CsPd4As2 [Cmmm] was studied in r2SCAN, where its volume equals 22.1 Å³ per atom.
Hf4Nb6InSn4C8 [P2/m, #10] was studied in r2SCAN, where its volume equals 15.7 Å³ per atom.
Zn4BeS5 [I-4m2, #119] was studied in r²SCAN+rVV10, where its shear modulus equals 40 GPa and its Young's modulus equals 103 GPa.
Within r2SCAN, CrV2O4 [P1, #1] is found to have a bulk modulus of 159 GPa.
A (001) slab of LiCuSiS3 [P2_1, #4] was studied in r²SCAN+rVV10, where its semilocal electron affinity equals 2.95 eV and its semilocal ionisation energy equals 5.12 eV.
GaNbO2 [P-6m2] was studied in r2SCAN, where its bulk modulus equals 145 GPa.
Within r2SCAN, Cs3Cu3P2 [R-3m, #166] is found to have a magnetic moment of 0.00 μB per atom.
Within r2SCAN, α-PbO2-type germanium dioxide is found to have a density of 6.35 g/cm³, an energy above competing phases of 36 meV/atom and a cohesive energy of 4.97 eV/atom. In experiments on GeO2 (phase not stated), the density is 4.228 g/cm³ (given as specific gravity). In experiments on GeO2 (rutile, P42/mnm), the cohesive energy is 340.9 kcal/mol.
GaTi2VO8 [Pmma] was studied in r²SCAN+rVV10, where its calculated band gap equals 1.76 eV.
Within r²SCAN+rVV10, Li4CdGe2Te3Se4 [C2] is found to have a formation energy of -0.76 eV per atom.
Within the study of a defect (r²SCAN+rVV10, against HSE06's band edges, with one trapped carrier's self-interaction removed), a sulfur-for-chlorine substitution in ordered TlBr0.25Cl0.75 [Im-3m, #229] is found to have a defect's formation energy in mid-gap, under the growth that favours it of 0.45 eV.
Within r²SCAN+rVV10, TlNdS2 [R-3m] (remark: 4f levels left out) is found to have a calculated band gap of 1.74 eV.
ordered GaSb0.25As0.5P0.25 [Pmn2_1, #31] was studied in r²SCAN+rVV10, where its density equals 5.21 g/cm³, its energy above competing phases equals 30 meV/atom and its cohesive energy equals 3.44 eV/atom.
A (010) slab of Na2Ba9Sn3O4 [Cmmm, #65] was studied in r²SCAN+rVV10, where its work function equals 1.76 eV.
A (01-15) slab of IrAg12Au7Zn8 [R3m, #160] was studied in r2SCAN, where its surface energy equals 0.90 J/m².
Within r2SCAN, MgPtSi [P-62m, #189] is found to have a volume of 15.7 Å³ per atom.
Rb4MgW2O6F6 [R-3m] was studied in derived from HSE06, and from the study of self-trapping (r²SCAN, with the carrier's self-interaction removed), with any spin-orbit correction, where its calculated band gap, with any spin-orbit shift, less the depth of the self-trapped electron's level equals 3.43 eV.
lithium perrhenate [I4_1/acd, #142] was studied in r2SCAN, where its density equals 5.06 g/cm³, its energy above competing phases equals 23 meV/atom and its cohesive energy equals 5.39 eV/atom. When LiReO4 (P-1) is measured, the density is 4.81 g/cm³.
ordered Ga0.75Al0.25Sb0.25As0.75 [Pmm2, #25] was studied in HSE06, where its calculated band gap equals 1.08 eV.
Os4Ir5 [I4/mmm] was studied in r2SCAN, where its shear modulus equals 263 GPa and its Young's modulus equals 643 GPa.
Li4WO5 [P-1, #2] was studied in r2SCAN, where its calculated band gap equals 3.98 eV. Measurements on it find an optical gap of 4.12 eV (powder, absorption onset in UV-Vis diffuse reflectance).
Within r²SCAN+rVV10, chromium tantalate [I4_1md, #109] is found to have a formation energy of -2.88 eV per atom.
Within r2SCAN, a (111) slab of Mg4Co7P6 [Im-3m, #229] (remark: on (111), next to Co and Mg) is found to have a barrier to splitting adsorbed CO2 in r2SCAN of 1.08 eV and a transition-state energy for splitting CO2 in r2SCAN of -0.10 eV.
Within HSE06 with spin-orbit coupling where it matters, ZnBeSi2N4 [Pmn2_1, #31] is found to have an electron effective mass of 0.46 electron masses.